Calculated properties

Crystal  Space group  System  Functional  Remark  Result  lab value
Ba₄Y₂Fe₂O₁₁  Pmc2₁  -  r²SCAN+U  -  shear modulus 54 GPa; Young's modulus 138 GPa  -
RuGa2  Fddd  -  Boltzmann equation in the hybrid HSE06  -  share of the lattice thermal conductivity that is tunnelling between modes at 300 K by the Boltzmann equation in HSE06 3.70 %; ratio of the best direction's lattice thermal conductivity to the worst's at 300 K by the Boltzmann equation in HSE06 1.71; lattice thermal conductivity in its worst direction at 300 K by the Boltzmann equation in HSE06 6.31 W/(m K); mean width of the phonons, as a share of their frequency, at 300 K by the Boltzmann equation in HSE06 1.09 %; mean lattice thermal conductivity at 300 K by the Boltzmann equation in HSE06 7.87 W/(m K); mean lattice thermal conductivity in HSE06 at 300 K in grains of 20 nm 3.89 W/(m K)  thermal conductivity = 7 W/(m K) (polycrystal, 95% dense, 295 K, laser flash)
Mg₂HgS₃  Cmc2₁  temperature: 600, bands: hse06, carriers: electrons, doping: 19  r²SCAN's bands fitted to HSE06's (with spin-orbit coupling)  -  band gap of the bands used, in HSE06 with spin-orbit coupling 3.00 eV  -
MgHfIr₂  Fm-3m  -  DFT (r2SCAN)  -  volume 16 Å³ per atom  -
CrGeO₄  Cmmm  -  r²SCAN+U  -  magnetic moment 0.3 μB per atom  -
YMg₂In₃  Cmmm  -  DFT (r2SCAN)  -  magnetic moment 0.0 μB per atom  -
CoAl₃O₆  R3  gap: G0W0, wavelength: 193, period: 100, width: 30, height: 150  Meep, on r²SCAN with the gap of G0W0@r²SCAN  -  wire-grid extinction ratio at 193 nm 28.0 dB; wire-grid transmittance at 193 nm 31 %  -
CsSi₃As₃  Pbam  -  DFT (r2SCAN)  -  shear modulus 20 GPa; Young's modulus 49 GPa  -
Ba₂BiScO₆  Fm-3m  -  r²SCANh  -  electronic permittivity 4.36; lowest optical vibration at Γ 51 cm⁻¹; highest vibration at Γ, with the longitudinal shift 731 cm⁻¹  -
Sc3Cu4Ge4  Immm  -  DFT (r2SCAN)  -  mean ε2 of the transitions between bands from 800 to 2500 nm 20.6; mean absorption of a small sphere in water from 700 to 1350 nm 4.9 μm² per μm³; mean absorption of a small sphere in water from 400 to 700 nm 11.3 μm² per μm³  -
CrTi₂O₅  P-1  temperature: 600, mass of: Ti, mass: 125.0  Boltzmann equation in r²SCAN+U, with Ti's mass set to 125  -  mean width of the phonons, as a share of their frequency, at 600 K by the Boltzmann equation in r2SCAN+U, with one element's mass changed 2.96 %; share of the lattice thermal conductivity that is tunnelling between modes at 600 K by the Boltzmann equation in r2SCAN+U, with one element's mass changed 10.27 %; share of the heat-carrying phonons' scattering that is by four-phonon collisions at 600 K by the Boltzmann equation in r2SCAN+U, with one element's mass changed 7.1 %; free path beyond which half of the heat is carried at 600 K by the Boltzmann equation in r2SCAN+U, with one element's mass changed 32.7 nm  -
RbCd4P3  R-3m  -  r²SCAN+rVV10  -  computed band gap 0.3 eV  -
V  Im-3m  -  Meep, on r²SCAN  -  wire-grid extinction ratio at 248 nm 27.5 dB; wire-grid transmittance at 248 nm 68 %  -
SrAu2SiSe4  I222  -  hybrid DFT (HSE06)  -  computed least direct gap 1.73 eV  -
CaY₂Ge₄O₁₂  Cmme  -  DFT (r2SCAN)  -  formation energy -2.6 eV per atom  -
Mo11Cr5  Pm  -  r²SCAN, for the best-conducting or the mean polarisation  above a zero of ε1 at 0.77 eV that is too damped to count  energy of the lowest plasmon for the best-conducting or the mean polarisation 10.94 eV  -